Compound & Space group & Theory & V/N [Å^3/atom] & lab value \\
\hline
Li2CaSnGeTe4 & Cm, #8 & HSEsol & 27.1 & - \\
KBe2AlO4 & P-3m1 & r²SCAN & 9.0 & - \\
SrGa2O4 & C2, #5 & r²SCAN & 14.6 & SrGa2O4 (P21/c): volume 14.42 Å³/atom (diffraction) \\
Pb3LaTiNb3O14 & P1, #1 & r²SCAN & 13.9 & - \\
Ni5Te4 & I4/m, #87 & r²SCAN & 18.2 & - \\
TaRe2Mn & Fm-3m, #225 & r²SCAN & 15.1 & - \\
Ta2ReRh & Fm-3m & LDA & 15.5 & - \\
Al5Se8 & R-3m, #166 & r2SCAN+rVV10 & 21.8 & - \\
RnF2 & P6_3/mmc, #194 & HSE06+D3 & 26.2 & - \\
LaNdO2(O2) & Cm, #8 & r²SCAN & 15.0 & - \\
GdTaO3 & Amm2, #38 & r²SCAN & 12.9 & - \\
LiMgTi4N6 & Pmmm, #47 & r²SCAN & 9.4 & - \\
ordered Zr0.5Ti0.5O2 & P2/c, #13 & r²SCAN & 10.6 & - \\
LiSc(OCN)2(OH)2 & Cm, #8 & HSE06 & 12.0 & - \\
Pt2InTe3 & P-3m1 & r2SCAN+rVV10 & 24.8 & - \\
beta-In2Se3 & R-3m, #166 & r2SCAN+rVV10 & 25.4 & volume 27.85 Å³/atom (diffraction) \\
InSn7As2 & P1 & r2SCAN+rVV10 & 33.0 & - \\
PbNiMn2O6 & R-3, #148 & r2SCANh & 12.7 & - \\
CdBe3Se4 & I-42m, #121 & HSE06 & 19.6 & - \\
AlTiTaO6 & P42nm & r²SCAN & 10.3 & - \\
Ge3Ir2Te3 & R-3, #148 & r²SCAN & 22.9 & - \\
ordered Ba0.5Sr0.5VO3 & P6_3/mmc, #194 & r²SCAN & 12.5 & - \\
La4O3N & Pm-3m, #221 & r²SCAN & 17.4 & - \\
NiPtPb2 & P-3m1 & r²SCAN & 20.5 & - \\